Simulation summary

Formula, Symmetry, Case, Theory, Remark, Volume [Å³ per atom], measured
BaYMn₄P₄, "P4/mmm, No. 123", at a pressure of 3 GPa, HSE06, doubtful, 18.9, -
α-Ga4GeO8, C2/m, -1.5% uniaxial strain along [010], r2SCAN, -, 10.9, unstrained Ga4GeO8 (C2/m): volume = 10.84 Å³/atom (diffraction)
γ-Na₂UF₆, -, -, r2SCAN-L, -, 13.7, Na2UF6 (P3): volume = 13.01 Å³/atom (diffraction)
Sr2HfTiO6, P4/mmm, at 2.5 GPa, WC, -, 12.7, -
Ta₂MnCuPt₁₂, "I4/mmm, No. 139", "biaxial ε_∥ = -1%, (001) plane", PET-OMat-S (machine-learned potential), -, 15.4, -
Nb₂NiAl₃, "P6₃/mmc, No. 194", -, MACE-MPA-0 (machine-learned potential), -, 15.1, -
Mg₂MnSe₃, "Imm2, No. 44", at a pressure of 4 GPa, LDA, -, 23.1, -
Ti₃HfCN₃, "P4/mmm, No. 123", -, HSE06, -, 10.1, -
Ta₄N₃, "I4/mmm, No. 139", -, r2SCAN, -, 11.8, -
MgTaRu₂, "P4/mmm, No. 123", -, vdW-DF, -, 16.2, -
Ir₃Ni, "P4/mmm, No. 123", -, r2SCAN, -, 13.4, -
BaMgIn3, I-4m2, -, r2SCAN, -, 29.5, -
CrPd₁₂Zn₃, "P4/mmm, No. 123", -, PBEsol, -, 14.2, -
NbW₂AgAl₅, "C2, No. 5", "biaxial ε_∥ = +0.5%, (100) plane", PBEsol, doubtful: it relaxed to a cell whose proportions differ from the given one's by over 8%, 15.9, -
HgFe, "P4/mmm, No. 123", -, WC, not the ground state, 16.1, -
AgAl₃Bi₂Se₂, "P4̄m2, No. 115", at a pressure of 3 GPa, r2SCAN, -, 26.8, -